Relaxed structures from a DFT study of interstitial Si in BAs (F-43m); neutral

They can include metastable forms, forms that only their symmetry keeps from distorting, and reference structures, such as a clean host or a free molecule. Many lattices were held, and may come from another functional.

A supercell with the defect (32 As, 32 B and 1 Si atoms), relaxed in r2SCAN:
65
Lattice="0 9.573 0 -9.573 0 0 0 0 9.573" pbc="T T T"
B -2.387 2.384 -0.001
B -4.796 4.793 -0.001
B -0.044 0.043 0.072
B -7.137 7.136 0.072
As -8.356 1.228 1.214
As -3.575 1.198 1.207
As -5.982 3.605 1.207
As -1.198 3.572 1.204
As -8.382 5.931 1.237
As -3.607 5.981 1.204
As -5.952 8.396 1.214
As -1.249 8.371 1.237
B -7.173 0.007 2.411
B -2.412 0 2.426
B -4.785 2.395 2.386
B -0.002 2.407 2.418
B -7.18 4.767 2.426
B -2.397 4.782 2.382
B -4.773 7.177 2.419
B -0.006 7.174 2.405
As -5.977 1.203 3.595
As -1.187 1.188 3.592
As -8.377 3.584 3.597
As -3.59 3.589 3.583
As -5.991 5.993 3.592
As -1.205 5.975 3.588
As -8.376 8.377 3.592
As -3.596 8.375 3.597
B -4.774 -0.001 4.778
B -7.181 2.406 4.778
B -2.382 2.381 4.767
B -4.798 4.797 4.767
B -0.005 4.766 4.771
B -7.187 7.192 4.792
B -2.413 7.175 4.771
B -9.561 9.566 4.792
As -8.387 5.957 5.947
As -1.223 8.366 5.947
As -8.36 1.214 5.965
As -3.569 1.201 5.967
As -5.979 3.61 5.967
As -1.204 3.568 5.969
As -3.612 5.976 5.969
As -5.965 8.393 5.965
B -0.196 6.984 7.014
B -7.012 0.167 7.058
B -4.709 2.471 7.129
B -2.471 4.709 7.136
B -9.564 2.386 7.171
B -7.189 4.794 7.171
B -4.793 7.189 7.171
B -2.386 9.564 7.171
As -5.841 1.339 8.323
As -1.339 5.84 8.325
As -1.189 1.19 8.365
As -8.377 3.59 8.369
As -3.592 3.588 8.378
As -5.99 5.991 8.365
As -3.589 8.376 8.369
As -9.096 7.657 8.74
Si -7.574 9.179 8.794
B -4.751 0.028 9.559
B -7.152 2.429 9.559
B -0.024 4.752 9.564
B -2.428 7.156 9.564

A supercell with the defect (108 As, 108 B and 1 Si atoms), relaxed in r2SCAN:
217
Lattice="0 14.3596 0 -14.3596 0 0 0 0 14.3596" pbc="T T T"
B -9.511 0.021 0.017
B -4.794 0.007 0.008
B -7.162 2.412 0.004
B -2.453 2.445 0.003
B -9.572 4.789 -0.001
B -4.796 4.804 0.003
B 0 4.787 0.001
B -11.964 7.181 0
B -7.166 7.156 0.004
B -2.395 7.178 0
B -9.496 9.504 0.015
B -4.802 9.554 0.004
B -7.166 11.96 0.008
B -2.452 11.951 0.017
B -0.274 0.143 0.101
B -11.626 11.878 0.089
As -13.144 10.827 1.14
As -13.176 1.178 1.171
As -8.341 1.216 1.212
As -3.619 1.217 1.215
As -10.771 3.587 1.196
As -5.982 3.607 1.205
As -1.204 3.593 1.195
As -13.163 5.985 1.197
As -8.381 5.982 1.202
As -3.586 5.984 1.201
As -10.767 8.374 1.201
As -5.985 8.361 1.205
As -1.192 8.384 1.192
As -8.347 10.754 1.214
As -3.624 10.756 1.212
As -5.981 13.164 1.207
As -10.627 13.166 1.285
As -1.344 13.205 1.327
B -7.164 0.004 2.411
B -9.57 2.396 2.394
B -4.8 2.411 2.405
B -0.002 2.388 2.389
B -11.969 4.786 2.392
B -7.185 4.792 2.398
B -2.39 4.79 2.398
B -14.358 7.185 2.392
B -9.576 7.178 2.397
B -4.78 7.177 2.398
B -11.973 9.589 2.379
B -7.167 9.56 2.408
B -2.393 9.576 2.392
B -4.802 11.964 2.414
B -0.008 11.997 2.388
B -11.957 14.341 2.382
B -2.492 0.035 2.49
B -9.497 11.953 2.463
As -10.771 1.195 3.584
As -5.982 1.205 3.606
As -1.209 1.205 3.607
As -13.167 3.588 3.588
As -8.379 3.595 3.594
As -3.589 3.596 3.596
As -10.773 5.983 3.592
As -5.984 5.985 3.593
As -1.194 5.987 3.591
As -13.158 8.385 3.583
As -8.38 8.373 3.595
As -3.585 8.375 3.592
As -10.767 10.767 3.594
As -5.985 10.763 3.607
As -1.192 10.776 3.584
As -13.162 13.165 3.591
As -8.338 13.164 3.63
As -3.638 13.165 3.64
B -9.571 0.001 4.789
B -4.808 0.005 4.818
B 0.001 0.005 4.788
B -11.967 2.394 4.783
B -7.185 2.399 4.791
B -2.392 2.406 4.797
B -9.576 4.79 4.787
B -4.787 4.79 4.789
B 0 4.789 4.786
B -11.97 7.183 4.785
B -7.181 7.18 4.788
B -2.39 7.18 4.787
B -14.358 9.575 4.782
B -9.576 9.571 4.79
B -4.78 9.57 4.791
B -11.964 11.967 4.786
B -7.166 11.964 4.811
B -2.395 11.968 4.79
As -13.163 1.2 5.984
As -8.38 1.202 5.983
As -3.588 1.202 5.99
As -10.772 3.593 5.981
As -5.984 3.593 5.984
As -1.196 3.596 5.988
As -13.163 5.985 5.982
As -8.378 5.984 5.983
As -3.589 5.985 5.983
As -10.774 8.376 5.985
As -5.984 8.375 5.983
As -1.194 8.377 5.98
As -13.163 10.771 5.983
As -8.381 10.766 5.986
As -3.586 10.767 5.984
As -10.77 13.164 5.983
As -5.988 13.163 5.993
As -1.195 13.164 5.984
B -11.965 0.003 7.179
B -7.173 0.005 7.168
B -2.393 0.001 7.181
B -9.575 2.4 7.177
B -4.784 2.399 7.179
B 0.001 2.397 7.181
B -11.968 4.789 7.179
B -7.18 4.79 7.178
B -2.392 4.789 7.179
B -9.576 7.18 7.178
B -4.787 7.179 7.177
B 0 7.181 7.179
B -11.969 9.575 7.182
B -7.185 9.57 7.176
B -2.39 9.57 7.178
B -9.572 11.968 7.179
B -4.796 11.965 7.164
B 0 11.967 7.181
As -8.346 13.161 8.348
As -3.621 13.162 8.348
As -10.766 1.2 8.372
As -5.984 1.203 8.367
As -1.193 1.199 8.38
As -13.16 3.59 8.377
As -8.378 3.595 8.373
As -3.588 3.593 8.375
As -10.772 5.987 8.375
As -5.984 5.983 8.374
As -1.196 5.98 8.371
As -13.167 8.38 8.38
As -8.38 8.374 8.373
As -3.589 8.372 8.371
As -10.771 10.772 8.381
As -5.982 10.762 8.361
As -1.203 10.772 8.375
As -13.163 13.166 8.377
B -9.508 0.016 9.518
B -2.453 11.964 9.523
B -4.796 0.005 9.56
B -11.971 2.39 9.578
B -7.169 2.406 9.562
B -2.395 2.395 9.573
B -9.575 4.791 9.567
B -4.784 4.788 9.569
B 0.001 4.787 9.571
B -11.967 7.185 9.574
B -7.185 7.177 9.568
B -2.392 7.17 9.562
B -9.57 9.574 9.572
B -4.8 9.563 9.557
B -0.001 9.578 9.58
B -11.96 11.984 9.577
B -7.162 11.964 9.556
B -0.003 14.35 9.577
As -10.658 13.164 10.69
As -1.292 13.171 10.695
As -13.157 1.18 10.788
As -8.349 1.21 10.758
As -3.613 1.207 10.76
As -10.766 3.596 10.768
As -5.984 3.6 10.764
As -1.193 3.588 10.768
As -13.163 5.984 10.768
As -8.38 5.984 10.766
As -3.588 5.978 10.766
As -10.771 8.384 10.772
As -5.982 8.362 10.762
As -1.209 8.36 10.762
As -13.176 10.797 10.79
As -8.341 10.755 10.751
As -3.619 10.753 10.751
As -5.979 13.162 10.762
B -11.73 0.125 11.843
B -0.273 11.867 11.825
B -2.492 9.478 11.933
B -9.511 11.95 11.947
B -7.165 0.006 11.961
B -2.433 0.013 11.955
B -9.508 2.449 11.952
B -4.796 2.408 11.963
B -0.003 2.39 11.978
B -11.965 4.789 11.965
B -7.173 4.8 11.962
B -2.393 4.787 11.967
B -4.808 7.15 11.963
B -9.571 7.179 11.967
B 0.001 7.18 11.963
B -11.957 9.585 11.987
B -7.164 9.557 11.963
B -4.794 11.96 11.961
As -1.344 10.641 13.122
Si -12.172 13.189 13.138
As -5.979 1.206 13.165
As -10.658 1.277 13.164
As -1.293 1.273 13.157
As -13.163 3.591 13.161
As -8.346 3.619 13.166
As -3.621 3.62 13.165
As -10.77 5.984 13.164
As -5.988 5.974 13.164
As -1.195 5.983 13.163
As -8.338 8.338 13.163
As -3.638 8.328 13.163
As -13.162 8.377 13.162
As -10.627 10.682 13.161
As -5.981 10.76 13.163
As -8.347 13.163 13.164
As -3.611 13.162 13.165
As -14.206 12.779 13.549
B -11.96 2.391 14.343
B -0.008 9.579 14.33

A supercell with the defect (32 As, 32 B and 1 Si atoms), relaxed in HSE06 with r2SCAN's correction to the forces for the k-mesh:
65
Lattice="0 9.5368 0 -9.5368 0 0 0 0 9.5368" pbc="T T T"
B -2.376 2.377 0
B -4.775 4.776 0
B -0.046 0.044 0.075
B -7.109 7.106 0.075
As -8.325 1.224 1.215
As -3.562 1.193 1.205
As -5.96 3.59 1.205
As -1.193 3.56 1.202
As -8.35 5.907 1.237
As -3.593 5.959 1.203
As -1.246 8.339 1.238
As -5.929 8.364 1.215
B -7.145 0.008 2.402
B -2.402 0.003 2.419
B -4.765 2.388 2.379
B 0 2.401 2.411
B -7.15 4.751 2.418
B -2.386 4.767 2.374
B -0.003 7.149 2.396
B -4.752 7.152 2.411
As -5.955 1.198 3.585
As -1.181 1.184 3.582
As -8.345 3.571 3.588
As -3.577 3.576 3.573
As -5.968 5.971 3.582
As -1.2 5.952 3.579
As -8.344 8.345 3.582
As -3.582 8.345 3.588
B -2.371 2.375 4.749
B -4.778 4.781 4.749
B -4.754 0.001 4.762
B -7.151 2.399 4.762
B -0.003 4.751 4.755
B -2.402 7.15 4.755
B -7.158 7.167 4.777
B -9.523 9.532 4.777
As -8.329 1.21 5.947
As -3.555 1.197 5.947
As -5.956 3.597 5.947
As -1.199 3.555 5.95
As -8.354 5.934 5.929
As -3.598 5.954 5.95
As -1.219 8.336 5.929
As -5.942 8.361 5.947
B -6.981 0.172 7.033
B -0.192 6.961 6.993
B -9.526 2.38 7.146
B -4.685 2.467 7.1
B -2.459 4.693 7.109
B -7.159 4.776 7.145
B -4.773 7.163 7.146
B -2.377 9.53 7.145
As -1.186 1.186 8.337
As -5.814 1.339 8.291
As -8.345 3.576 8.341
As -3.577 3.576 8.35
As -1.334 5.818 8.296
As -5.967 5.967 8.337
As -3.576 8.344 8.341
As -9.06 7.629 8.718
Si -7.538 9.151 8.772
B -4.735 0.029 9.523
B -7.123 2.418 9.523
B -0.021 4.739 9.528
B -2.413 7.132 9.528

A supercell with the defect (32 As, 32 B and 1 Si atoms), relaxed in PBEsol with r2SCAN's correction to the forces for the k-mesh:
65
Lattice="0 9.5552 0 -9.5552 0 0 0 0 9.5552" pbc="T T T"
B -2.38 2.381 0
B -4.785 4.787 0
B -0.034 0.039 0.067
B -7.127 7.133 0.067
As -8.34 1.232 1.22
As -3.569 1.196 1.207
As -5.97 3.597 1.207
As -1.196 3.568 1.204
As -8.365 5.917 1.241
As -3.598 5.97 1.204
As -5.934 8.381 1.22
As -1.25 8.356 1.241
B -7.157 0.009 2.406
B -2.409 0.006 2.424
B -4.774 2.392 2.383
B -0.005 2.409 2.417
B -7.16 4.757 2.424
B -2.39 4.776 2.378
B -4.757 7.162 2.417
B -0.004 7.163 2.399
As -5.966 1.201 3.593
As -1.185 1.187 3.588
As -8.361 3.577 3.595
As -3.583 3.583 3.578
As -5.98 5.982 3.588
As -1.202 5.964 3.586
As -8.36 8.361 3.587
As -3.59 8.36 3.596
B -4.765 0.002 4.773
B -7.165 2.402 4.773
B -2.376 2.38 4.757
B -4.787 4.79 4.757
B -0.003 4.76 4.765
B -7.171 7.18 4.784
B -2.406 7.163 4.765
B -9.541 9.551 4.784
As -8.368 5.946 5.939
As -1.221 8.354 5.939
As -8.348 1.21 5.959
As -3.561 1.198 5.957
As -5.968 3.605 5.957
As -1.2 3.56 5.96
As -3.606 5.966 5.96
As -5.956 8.374 5.959
B -0.191 6.976 7
B -7.003 0.163 7.051
B -4.694 2.473 7.109
B -2.467 4.7 7.116
B -9.546 2.384 7.159
B -7.172 4.786 7.159
B -4.782 7.175 7.159
B -2.381 9.55 7.159
As -5.824 1.342 8.307
As -1.341 5.826 8.311
As -1.186 1.187 8.353
As -8.361 3.584 8.356
As -3.584 3.582 8.369
As -5.979 5.98 8.353
As -3.583 8.361 8.356
As -9.091 7.631 8.749
Si -7.546 9.175 8.812
B -4.743 0.03 9.541
B -7.137 2.423 9.541
B -0.02 4.749 9.546
B -2.417 7.147 9.546
